DFT results

DFT-r2SCAN gives SrCa7Ni4 [P1] (+1.5% biaxial strain in the (100) plane) a mean atomic volume of 30.5 Å³/atom.

DFT (LDA) predicts that Ti4Rh4Bi3As [P-43m] has a mean atomic volume of 18.6 Å³/atom.

DFT (LDA) predicts that CTe2 [R-3m] has a mean atomic volume of 29.9 Å³/atom.

DFT-r2SCAN gives Hf3ZrP4 [P3m1] a mean atomic volume of 18.1 Å³/atom.

r2SCAN+rVV10 gives GeSb4STe6 [P-3m1] (remark: doubtful: the gap is so narrow that the bands may be inverted) an orientationally averaged effective hole mass (harmonic average) of 0.095 m0.

PET-OMAD-S (machine-learned potential) predicts that Ag2MgSiS4 [Pmn21] has a Voigt–Reuss–Hill shear modulus of 16.57 GPa, a modulus of elasticity (Hill average) of 45.56 GPa, a ν_VRH of 0.375, a longitudinal wave velocity of the polycrystalline aggregate of 4.600 km s⁻¹, a shear sound speed (polycrystalline) of 2.058 km s⁻¹ and a θD^el of 250.4 K.

DFT-HSE06 predicts that Ag2MoO4 [Fd-3m] has a calculated Eg (direct) of 3.650 eV. Experimentally, Ag2MoO4 (Fd-3m) has an optical gap of 3.38 eV (the highest of five samples, the lowest being 3.30 eV, at an unstated temperature, by diffuse reflectance, on a powder).

WC predicts that SrNiF4 [Cmcm] has a magnetization M of 0.33 Bohr magnetons per atom.

DFT-HSE06 gives Ga2BPAs2 [Imm2] (+2% biaxial strain in the (001) plane) a calculated energy band gap of 1.00 eV.

DFT-r2SCAN predicts that Mg3STe2 [P3m1] has an E_form of -1.20 eV/atom.

PET-OMat-S (machine-learned potential) predicts that Ta5Mn4Co [P4/mmm] has a Voigt–Reuss–Hill shear modulus of 93.01 GPa, a modulus of elasticity (Hill average) of 245.0 GPa, a C11 of 386.3 GPa, a C12 of 133.2 GPa, a C13 of 153.5 GPa and a C33 of 355.7 GPa.

GAM predicts that Cu2CrGeSe4 [Pmn2_1] has a mean density of states in a window of roughly ±0.4 eV centred on EF of 0.405 states/eV per atom, a degree of spin polarisation around EF of 94.12 % and a highest spin magnetic moment among all atomic sites of 3.851 μ_B.